Simulation summary

crystal  space group  system  experimental value  theory  remark  result
monoclinic IrSbP  P2_1/c, monoclinic  Si(P) center, in the growth that favours it most  -  r²SCAN with HSE06 band edges  -  defect formation energy at the valence band maximum (q = 0) 0.93 eV; defect formation energy at the valence band maximum (q = -1) 0.95 eV
bixbyite In2O3  Ia-3  N on O's site next to interstitial H  -  DFT-r2SCAN  N_O–H_i(+4) may not be converged  metastable transition level (+4/+5) above E_v -0.73 eV
rhombohedral InGaO3  R-3, rhombohedral  Si(Ga) center  -  r²SCAN with HSE06 band edges  -  donor level (0/+1) above E_v 3.40 eV; donor level (0/+1) below E_c 0.02 eV
4H-SiC  P63mc  As on Si's site next to Ge on Si's site  -  DFT-HSE06  -  binding energy of the complex for p-type limit, E_F = E_v (positive means attraction) 0.00 eV; binding energy of the complex for E_F = E_v + E_g/2 (positive means attraction) 0.00 eV; binding energy of the complex for n-type limit, E_F = E_c (positive means attraction) 0.00 eV; binding energy of the complex for neutral pair from neutral constituents (positive means attraction) 0.00 eV
SrMnF4  I41/a  (001) surface, ending in 2 F over SrMn, from the bulk band edges  -  DFT-HSE06  -  ionization energy 7.8 eV
tetragonal Cd5OS4  I-4m2, tetragonal  N(O) center  -  r²SCAN with HSE06 band edges  -  PL FWHM (300 K, hole capture, initial charge -1) 0.37 eV
monoclinic Hf3O3N2  Cm, monoclinic  self-trapped hole (STH)  -  DFT-r2SCAN  -  energy gain upon self-trapping 0.15 eV; energy level above the valence band maximum 0.95 eV; distortion energy E_dist 0.80 eV
T′-La2CuO4  I4/mmm  (001) surface, ending in half a plane of CuO2 over La  -  DFT-r2SCAN  -  energy of filled surface states above the top of the valence band 0.13 eV; tensile surface stress τ averaged over in-plane directions -1.6 N/m
(10-11)-oriented rhombohedral Ba3Gd4O9 surface  R32, rhombohedral  O termination above BaO, from the bulk band edges  -  DFT-HSE06  -  ionization energy 5.2 eV
orthorhombic SbO(AsO4)  P2_12_12_1, orthorhombic  Va(O) center, site 4a at 0.19 0.02 0.81  -  DFT-HSE06  -  transition level (0/+2) above E_v 2.21 eV; transition level (0/+2) below E_c 1.76 eV; acceptor level (-1/0) above E_v 3.65 eV; acceptor level (-1/0) below E_c 0.32 eV
monoclinic BaIn2O4  P2_1/c, monoclinic  Sn(In) center, site 4e at 0.08 0.24 0.19  -  r²SCAN with HSE06 band edges  -  donor level (0/+1) above E_v 2.70 eV; donor level (0/+1) below E_c 0.01 eV
ScNi2In  Fm-3m  In and Sc on each other's sites, charge: 0  -  DFT-r2SCAN  -  formation energy of a close antisite pair 1.40 eV
alpha-Al2O3  R-3c, rhombohedral  Zr(Al) center  -  r²SCAN with HSE06 band edges  -  PL FWHM (300 K, hole capture, initial charge 0) 0.80 eV
AlF3  Cmcm  -  volume 12.36 Å³/atom (diffraction)  DFT-r2SCAN  -  average volume per atom 12 Å3/atom
(100)-oriented monoclinic KOH·4H2O surface  P2_1/c, monoclinic  H termination above OH2  -  r²SCAN+rVV10  -  E_cleav 39.2 meV/Å²; unoccupied surface-state position below the conduction band edge 0.50 eV; tensile surface stress τ averaged over in-plane directions 0.4 N/m
monoclinic Cd(HF)(AsF6)2  P2_1/c, monoclinic  H(i) center  -  r²SCAN with HSE06 band edges  -  zero-phonon line for hole capture in charge state -1 4.49 eV; Franck-Condon shift d_FC for capture of a hole by a center of charge -1 1.90 eV; avg. phonon energy (h⁺ capture at q = -1) 73 meV; classical nonradiative hole-trapping barrier (defect charge -1 before capture) 0.88 eV; emission maximum assuming radiative hole capture by a center of charge -1 2.58 eV; PL FWHM (300 K, hole capture, initial charge -1) 0.93 eV